First-principles data

crystal; space group; system; expt.; functional; remark; result
monoclinic PtNiGeSi; Pm; neutral Ge vacancy defect (8-fold site), 32-atom supercell; -; DFT-r2SCAN; -; density of electronic states g(E) within roughly 0.4 eV on either side of the Fermi level 0.291 states/eV per atom
trigonal Cd₂ZnS₃; P3m1; (11-20) surface plane, film 4.1 angstroms in thickness; -; DFT-PBEsol; -; valence band maximum below the vacuum level 6.10 eV
trigonal SrAl₂Si₂; P-3m1; (10-11) surface plane, film 9.8 angstroms in thickness; -; DFT-PBE; -; surface energy σ 0.90 J m⁻²
zinc blende GaN; -; -; band gap = 3.3 eV (zincblende, 0 K); GW (G0W0@PBE); -; calculated band gap E_g 2.85 eV
YNbO4; P2/c; (001) surface, 5.3 Å film; -; HSE06@PBE; -; valence band maximum below the vacuum level 8.45 eV
AlBN₂; -; slab model of the (11-20) surface, thickness ≈ 8 Å, indexed as {110} in the underlying cubic cell, Sc substituted for the outermost Al; -; DFT-PBE; -; EA 1.35 eV
1T-HfS2; P-3m1; under -1% of biaxial strain in the (0001) plane; unstrained HfS2 (P-3m1): band gap = 1.96 eV; DFT (LDA); -; "calculated largest spacing between adjacent energy levels near the Fermi level 0.597 eV; calculated HOMO-LUMO energy gap ΔE_HL 0.597 eV"
orthorhombic ZrTiSi₂; Pmn2₁; (100) surface plane, film 3.7 angstroms in thickness; -; optB88-vdW; doubtful: it includes the strain energy of another functional's geometry; surface energy σ 1.97 J m⁻²
tetragonal LiF; I4/mmm; substitutional Zn impurity at the Li site, (001)-oriented, in-plane biaxial strain of +0.5%, 1 of 16 sites doped; -; DFT (LDA); doubtful: it includes the strain energy of another functional's geometry; energy of substitution 5.71 eV
trigonal Ge₃Si₂C₃; P3m1; neutral Si vacancy defect (site 2 of 2), 32-atom supercell; -; DFT-PBE; -; density of electronic states g(E) within roughly 0.4 eV on either side of the Fermi level 0.141 states/eV per atom
orthorhombic HfTa₂Si₆; C222; -; -; SevenNet-l3i5 (machine-learned potential); -; cell volume per atom 15.1 Å³/atom
tetragonal ZrNb₂CN₂; I4/mmm; neutral Nb vacancy defect, relative to the pure elements, supercell of 30 atoms; -; DFT-PBE; doubtful: it includes the strain energy of another functional's geometry; energy of formation 1.46 eV
wurtzite CuI; P63mc; Mn substituting for Cu, 1 in 18; -; MACE-MPA-0 (machine-learned potential); -; energy of substitution 0.33 eV
monoclinic HfTi; Cm; (010) surface plane, film 9.2 angstroms in thickness; -; DFT-PBEsol; -; "average nearest-neighbour interatomic distance 2.833 angstrom; film thickness (nucleus to nucleus) 7.543 angstrom; minimum atomic pair distance r_min 2.753 angstrom"
Mg2BrCl3; -; sheet; -; DFT-PBEsol; -; calculated band gap E_g 3.55 eV
tetragonal TaP; I4₁md; (110) surface plane, film 5.9 angstroms in thickness; -; LAK; -; EA 3.83 eV
orthorhombic GaAlAs₂; Pmc2₁; -; -; WC; -; formation enthalpy -0.39 eV/atom
eta2-AlCu; C2/m; (100) surface, 10.9 Å film; -; DFT-PBE; -; surface energy σ 1.52 J m⁻²
L12 Fe₃Pd; -; -; a = 3.818 Å (diffraction); DFT-PBE; -; "cell length a 3.735 angstrom; density ρ 8.730 g/cc; average nearest-neighbour interatomic distance 2.641 angstrom; minimum atomic pair distance r_min 2.641 angstrom"
tetragonal Ba₂ZrSnO₆; P4/mmm; substitutional N impurity at the O site (next to 1 Sn and 1 Zr), 1-in-24 replacement; -; DFT-PBEsol; -; energy of substitution 5.29 eV
hexagonal GaP; -; (11-20) surface plane, film 7.7 angstroms in thickness; GaP (F-43m): ionisation energy = 5.86 eV; HSE06@PBE; -; valence band maximum below the vacuum level 5.97 eV
tetragonal Na₂Se; I4/mmm; -; -; DFT-PBE; -; "Voigt–Reuss–Hill shear modulus 15.04 GPa; Young's modulus (Voigt–Reuss–Hill average) 37.35 GPa; c11 43.89 GPa; c12 13.99 GPa; c44 14.68 GPa"
monoclinic CoGe; C2/m; -; CoGe (P213): band gap = 0 eV (metallic, no gap); BLYP; -; calculated band gap E_g 0.00 eV
cubic CdSe; F-43m; (110) surface plane, film 8.6 angstroms in thickness; bulk CdSe (zincblende, F-43m): band gap = 1.7 eV (300 K); DFT (LDA); -; calculated band gap E_g 1.45 eV